crystal; symmetry; case; measured; theory; remark; ionization potential (IP) [eV]
scotlandite (PbSO3); -; (010)-oriented surface, film thickness 10.6 Å; -; HSE06@PBE; -; 6.89
alpha-SnS (010); Pnma; film thickness 10.1 Å; SnS (Pnma): ionisation energy 4.71 eV (single crystal, 300 K, XPS); DFT (PBEsol); doubtful: this method may have relaxed the cell to another structure than the given one; 4.96
rutile GeO2 (100); -; film thickness 11.1 Å; -; DFT-LDA; -; 8.69
Pb2ZrTiO6 (010); Amm2; film thickness 4.0 Å; -; DFT-LDA; -; 5.26
Pb5S3Se2 (11-20); R-3m; film thickness 8.5 Å; -; r2SCAN meta-GGA; -; 4.79
CdZnSe2; P3m1; (11-20) surface, 6.3 Å film; -; DFT (PBE); -; 5.86
InGaTe2; R-3m; (11-20) surface, 4.2 Å film; -; DFT (PBE); -; 5.11
Sn2ZrPtS8; -; isolated sheet; -; RPBE; -; 6.40
InAlSb2 (11-20); R3m; film thickness 11.4 Å; -; HSE06@PBE; -; 4.96
Si2GeSn; P3m1; (11-20) surface, 6.1 Å film, hydrogen-capped; -; DFT (PBE); -; 4.99
YAlO3 perovskite (100); -; film thickness 8.0 Å; -; DFT-LDA; -; 6.57
CsBrF6; R-3; (11-20) surface, 4.0 Å film; -; HSE06@PBE; -; 8.99
LiAlH4; P-43m; (110) surface, 11.3 Å film; -; r2SCAN meta-GGA; -; 7.46
periclase (MgO); -; (110)-oriented surface, film thickness 19.3 Å; MgO (Fm-3m): ionisation energy 9.1 eV (UPS); PBE0@PBE; -; 6.38
BaLa2ZrO6 (001); P21/c; film thickness 9.0 Å; -; HSE06@PBE; -; 5.42
Pb2SeS (110); P4/mmm; film thickness 6.1 Å; -; DFT (PBE); -; 4.45
In2Ga3P5 (100); Imm2; film thickness 6.0 Å; -; WC; -; 5.37
Ga2GeTe (11-20); R3m; film thickness 4.2 Å; -; DFT (PBE); -; 4.90
rocksalt NaCl (110); -; film thickness 10.0 Å; NaCl (Fm-3m): ionisation energy 8.54 eV (photoelectric threshold); DFT (PBE); -; 6.22
cubic GaAs (110); -; film thickness 14.2 Å; ionisation energy 5.48 eV (single crystal, (110) face, 1x1 surface); HSE06@PBE; -; 5.26
InGaSe2; Pm; sheet, 2 layers; -; r²SCAN+D3(BJ)-ATM; -; 5.83
Mg5ZnO6 (010); Cmmm; film thickness 6.3 Å; -; DFT (PBEsol); -; 4.41
GeSi2; P3m1; (11-20) surface, 3.9 Å film, hydrogen-capped; -; DFT (PBE); -; 5.03
beta-ZrNI; -; isolated sheet, 1L; -; optB88-vdW; -; 5.46
GeSc2SeTe3; Imm2; (100) surface, 11.6 Å film; -; DFT-LDA; -; 5.13
orthorhombic Sb2Se3; Pnma; isolated sheet, 2 layers thick; Sb2Se3 (orthorhombic, Pbnm setting, Pnma): ionisation energy 5.13 eV ((100) face, XPS valence band edge and secondary electron cut-off); TPSS; -; 5.06
fluorite CdF2; Fm-3m; (110) surface, 7.7 Å film; CdF2 (Fm-3m): ionisation energy 11.7 eV (photoemission threshold, Ar-sputtered and annealed surface, UPS); HSE06@PBE; -; 9.19
ZrO2; P42/nmc; (100) surface, 7.2 Å film; -; r2SCAN meta-GGA; -; 6.18
Ge3SSeTe (11-20); P3m1; film thickness 6.0 Å; -; r2SCAN meta-GGA; -; 4.73
GeSiO4 (001); P21; film thickness 7.1 Å; -; DFT (PBE); -; 8.07
Hg2SSe; P3m1; (11-20) surface, 4.3 Å film; -; DFT (PBEsol); -; 5.50
3C-GaP (110); -; film thickness 17.3 Å; ionisation energy 6.01 eV ((110) face); r2SCAN meta-GGA; -; 5.58